Q: What does DFT (PBEsol) give for hexagonal La-Ir-Al compound LaIr$_{2}$Al$_{3}$ in P6/mmm?
A: The resistivity–mean free path product in the basal plane is 30.77 10⁻¹⁶ Ω m², the (ρλ)_c is 7.259 10⁻¹⁶ Ω m², the isotropic Poisson ratio (VRH) is 0.291, the speed of sound (longitudinal, polycrystalline) is 5.029 km/s, the polycrystalline transverse sound velocity is 2.732 km/s and the Debye temperature from elastic wave velocities is 347.8 K.

Task: estimate the DFT (PBEsol) result for YZr3 in P4/mmm.
Answer: volume per atom 24.1 Å³ per atom

Task: estimate the DFT (PBEsol) result for trigonal MgHgZnS$_{3}$ (magnesium mercury zinc sulfide) in P3m1.
Answer: computed band gap E$_{g}$ 0.82 eV

Task: estimate the HSE06+D3(BJ) result for monoclinic LuBrI$_{2}$ in P2$_{1}$/m.
Answer: computed band gap E$_{g}$ 3.33 eV

Q: What does hybrid DFT (HSE06) give for tetragonal Ag-Cu-Sn compound AgCuSn$_{4}$ in P4/mmm?
A: The compression modulus is 64 GPa.

Q: What does SOGGA11 give for Al6P5As in P-4m2 (+1.6% uniaxial strain along [001])?
A: The computed minimum direct band gap is 1.065 eV.

Task: estimate the SevenNet-l3i5 (machine-learned potential) result for hexagonal IrPdGe (iridium palladium germanide) in P-62m.
Answer: C$_{44}$ 36.41 GPa, isotropic Poisson ratio (VRH) 0.414, speed of sound (longitudinal, polycrystalline) 4.089 km/s, polycrystalline transverse sound velocity 1.568 km/s and Debye temperature from elastic wave velocities 212.6 K

Q: What does DFT (r2SCAN) give for RhCuAg4 in Pmmm?
A: The speed of sound (longitudinal, polycrystalline) is 4.098 km/s, the polycrystalline transverse sound velocity is 1.867 km/s and the Debye temperature from elastic wave velocities is 249.9 K.

Task: estimate the DFT (r2SCAN) result for MgZnO2 in I41/amd (-2.25% biaxial strain in the (001) plane, other dimensions held).
Answer: average nearest-neighbor distance ⟨d$_{NN}$⟩ 2.067 Å, distance from oxygen to the closest atom in its first coordination shell 2.067 Å and distance from O to its farthest first-shell neighbor 2.179 Å

Task: estimate the DFT (r2SCAN) result for orthorhombic Sr$_{3}$Fe$_{2}$O$_{5}$ (strontium iron oxide) in Immm (remark: without LO-TO splitting).
Answer: highest Γ-point phonon frequency 517 1/cm

Q: What does PET-MAD-S 1.6 (machine-learned potential) give for orthorhombic InGa$_{2}$NAs$_{2}$ in Imm2?
A: The lowest zone-center optical phonon frequency (negative if imaginary) is 67.53 1/cm.

Q: What does hybrid DFT (HSE06) give for hexagonal Nb-Ir-Al compound Nb$_{2}$IrAl$_{3}$ in P6$_{3}$/mmc?
A: The computed band gap E$_{g}$ is 0.00 eV.

Q: What does PET-OMat-S (machine-learned potential) give for monoclinic TaPtGe (tantalum platinum germanide) in P2$_{1}$/m?
A: The lowest zone-center optical phonon frequency (negative if imaginary) is 67.74 1/cm.

Q: What does rVV10 give for orthorhombic FeC$_{4}$O$_{4}$ in Ibam?
A: The volume per atom is 14.2 Å³ per atom.

Q: What does DFT (PBEsol) give for tetragonal WSi (tungsten silicide) in P4/nmm (uniaxially strained by +2% along [100])?
A: The average DOS within approximately ±0.2 eV of the Fermi level is 0.256 states/eV per atom, the mean Fermi speed is 4.631 10⁵ m/s, the elastic strain energy is 4.954 meV per atom and the uniaxial stress (tension positive) is 5.582 GPa.

Task: estimate the r2SCAN+D3(BJ) result for monoclinic V$_{3}$S$_{2}$Se$_{3}$Te in Cm.
Answer: volume per atom 20.3 Å³ per atom

Q: What does DFT (r2SCAN) give for tetragonal Nb-Ir compound NbIr$_{2}$ in I4$_{1}$/amd?
A: The computed band gap E$_{g}$ is 0.00 eV.

Task: estimate the M06-SX result for CsSbTe2 in R-3m.
Answer: computed minimum direct band gap 1.826 eV

Task: estimate the r2SCAN+rVV10 result for monoclinic Mg$_{2}$Si$_{2}$PAs$_{3}$ in C2.
Answer: computed band gap E$_{g}$ 1.45 eV

Q: What does DD-PBE0+SOC give for brownmillerite barium indate?
A: The computed minimum direct band gap is 2.821 eV.
Experimentally, it has an optical gap of 2.94 eV (at an unstated temperature, by diffuse reflectance spectroscopy, on a polycrystal).

Task: estimate the AM05 result for rhombohedral LaRhSi$_{2}$ (lanthanum rhodium silicide) in R-3m.
Answer: average DOS within approximately ±0.2 eV of the Fermi level 0.386 states/eV per atom and mean Fermi speed 4.384 10⁵ m/s

Task: estimate the DFT (PBEsol) result for tetragonal Ir-Ni compound Ir$_{5}$Ni in P4/mmm.
Answer: ρ 20.96 g/cc, average nearest-neighbor distance ⟨d$_{NN}$⟩ 2.633 Å, cell length a 2.698 Å, lattice parameter c 11.10 Å and average of the 12 shortest interatomic distances from the Ir site 2.682 Å

Q: What does DFT (PBEsol) give for orthorhombic Hf-Ni compound HfNi$_{5}$ in Cmmm ((100) biaxial strain, ε$_{∥}$ = +3%, ε$_{⊥}$ = 0)?
A: The elastic strain energy is 27.75 meV per atom and the average in-plane stress (σ$_{xx}$ + σ$_{yy}$)/2 (tensile > 0) is 11.54 GPa.

Task: estimate the PET-OMat-S (machine-learned potential) result for orthorhombic Fe-Ga compound Fe$_{3}$Ga in Immm (uniaxially strained by +2% along [010], zero transverse strain).
Answer: lowest zone-center optical phonon frequency (negative if imaginary) 142.8 1/cm